DFT results

marcasite-type ruthenium diantimonide by GGA-PBEsol (remark: without LO-TO splitting) -> highest zone-center phonon frequency 249 cm⁻¹
zinc-blende BP (F-43m), at 2 GPa by PET-MAD-S 1.6 (machine-learned potential) -> volume 11.6 Å³ per atom [experiment: BP (F-43m) at ambient pressure: volume = 11.68 Å³/atom (diffraction)]
MoSi2-type OsAl2 by PET-OMAD-S (machine-learned potential) -> bulk modulus 186 GPa
ZrP (Fm-3m) by LDA (remark: without LO-TO splitting) -> highest zone-center phonon frequency 340 cm⁻¹
Al1 Li1 Si1 (F-43m, no. 216), biaxial ε_∥ = +1%, (110) plane by GGA-PBEsol -> energy relative to the unstrained cell 1.564 meV/atom, mean in-plane stress, positive in tension 1.476 GPa
lead(II) hydride (P42/mnm, no. 136) by GGA-PBEsol -> density 7.498 g/cm³, mean distance to the nearest neighbour 2.212 Å, lattice constant a 4.955 Å, lattice constant c 3.774 Å, mean distance from the Pb site to its 6 nearest neighbours 2.262 Å
N2 Na1 Ta1 (R-3m, no. 166), -2.4% biaxial (11-20) strain at constant perpendicular cell length by rev-vdW-DF2 -> hole mass (harmonic mean over directions) 0.376 m_e
AlB2-type VB2 (P6/mmm) by GGA-PBEsol -> lattice constant a 2.981 Å, lattice constant c 2.986 Å, density 5.242 g/cm³, mean distance to the nearest neighbour 1.907 Å, mean distance from V to its 12 nearest neighbours 2.279 Å [experiment: a = 3.006, c = 3.056 Å, density = 5.1 g/cm³ (hexagonal, theoretical density)]